First-principles data

An atomically thin sheet of tin diselenide (lattice fixed to that of SnS2) was studied in PBE0@PBE, where its E_vac − E_CBM equals 4.46 eV.
WZ gallium arsenide (uniaxially strained by +1.5% along [0001]) was studied in MACE-MPA-0+D3(BJ) (machine-learned potential), where its atomic volume equals 23.1 Å³/atom. In the lab, unstrained GaAs (F-43m) shows a volume of 22.59 Å³/atom (diffraction).
AlInN2 [P3m1, No. 156] was studied in PBEsol, where its lattice parameter a equals 3.223 angstrom, its lattice parameter c equals 16.08 angstrom, its ρ equals 5.848 g/cc and its mean NN distance equals 1.987 angstrom.
rock salt scandium nitride [Fm-3m, No. 225] was studied in LDA, where its density of states within about 0.2 eV of the Fermi energy equals 0.034 states/eV per atom, its VRH shear modulus G equals 176.7 GPa, its E_VRH equals 420.9 GPa, its c11 equals 465.1 GPa, its c12 equals 107.9 GPa and its c44 equals 175.5 GPa.
Within PBEsol, MgPb4S3Se2 [Cm, No. 8] is found to have an effective mass of electrons of 0.22 m_e.
Pb8SSe4Te3 [P3m1] was studied in PET-OMat-S (machine-learned potential), where its c11 equals 42.37 GPa, its c12 equals 43.67 GPa, its c13 equals 10.48 GPa, its c33 equals 45.92 GPa and its c44 equals 8.66 GPa.
Ag5InSn2 [Pmm2, No. 25] (external pressure of 1 GPa) was studied in PBE, where its longest center-to-vertex distance in the In coordination polyhedron equals 3.246 angstrom and its ΔV/V equals -1.457 %.
RbMnSb [P4/nmm] (+3% biaxial strain in the (001) plane) was studied in PBE0, where its magnetization M equals 0.00 μ_B/atom.
An atomically thin sheet of Pt3TeSSe4 (uniaxial ε = +0.8% along the shortest lattice translation) was studied in PBEsol (remark: doubtful), where its E_vac − E_CBM equals 4.59 eV.
Pt4GeSi [C2/m] was studied in r2SCAN, where its density of states within about 0.2 eV of the Fermi energy equals 0.235 states/eV per atom.
Within LAK, Ba2NbPbO6 [P4/mmm, No. 123] is found to have a calculated electronic band gap of 0.00 eV.
Within SevenNet-l3i5 (machine-learned potential), SrMg4Zr [P-6m2] is found to have a VRH shear modulus G of 15.11 GPa, an E_VRH of 39.74 GPa, a c11 of 64.30 GPa, a c12 of 28.88 GPa, a c13 of 22.22 GPa and a c33 of 50.67 GPa.
Within WC, WCrGe2Si2 [Amm2, No. 38] (remark: doubtful) is found to have a density of states within about 0.2 eV of the Fermi energy of 0.181 states/eV per atom.
Within LDA, magnesium silicon nitride [P3m1, No. 156] is found to have a calculated direct band gap of 1.841 eV. Experiment gives MgSiN2 (Pna21) a smallest direct gap of 6.35 eV (film, optical transmittance).
Within PBE, Ta5NbN3 [Cm, No. 8] is found to have an atomic volume of 13.5 Å³/atom.
Within r2SCAN+rVV10, YPd2Si2 [I4/mmm, No. 139] is found to have an atomic volume of 16.8 Å³/atom.
Within PBE, C15 lanthanum dialuminide is found to have a formation energy from the elements of -0.49 eV per atom. In the lab, LaAl2 (Fd-3m) shows a formation enthalpy of -150.62 kJ/mol (298 K).
Hf3Ti4N7 [R-3m, No. 166] ((0001) biaxial strain, ε = -0.8%) was studied in PET-MAD-S 1.6 (machine-learned potential), where its atomic volume equals 10.4 Å³/atom.
Ti3C2Ge MAX phase ((0001) biaxial strain, ε = +1.2%) was studied in PBE, where its lattice parameter a equals 3.134 angstrom, its lattice parameter c equals 17.79 angstrom, its ρ equals 5.273 g/cc, its mean NN distance equals 2.233 angstrom, its shortest C–X distance (X in the first shell) equals 2.103 angstrom and its longest center-to-vertex distance in the C coordination polyhedron equals 2.215 angstrom. When unstrained Ti3C2Ge (312 MAX phase, P63/mmc) is measured, the density is 5.6 g/cm³. When unstrained Ti3C2Ge (MAX phase, P63/mmc) is measured, a = 3.08, c = 17.76 Å.
Within PBEsol, Sn2Ge5Si [P3m1, No. 156] (shear strain of +3.6% between the [0001] and [11-20] directions) is found to have a calculated electronic band gap of 0.00 eV.
chalcopyrite copper gallium diselenide [I-42d, No. 122] (uniaxially strained by -1% along [001]) was studied in PBE+D3(BJ), where its calculated direct band gap equals 0.170 eV. When unstrained CuGaSe2 (I-42d) is measured, the band gap is 1.69 eV (single crystal, listed with 7.7 K photoluminescence data).
Cr3Ga [Pm-3n, No. 223] was studied in LAK, where its calculated electronic band gap equals 0.00 eV.
Within PBEsol, KSrCO3F [P-6m2] (+4.5% uniaxial strain along [0001], other dimensions held) is found to have an energy difference ΔE with respect to the unstrained lattice of 8.242 meV per atom and a uniaxial tensile stress (negative in compression) of 3.720 GPa.
Within r2SCAN, Sn2GeSi [R3m, No. 160] is found to have a formation energy from the elements of 0.20 eV per atom.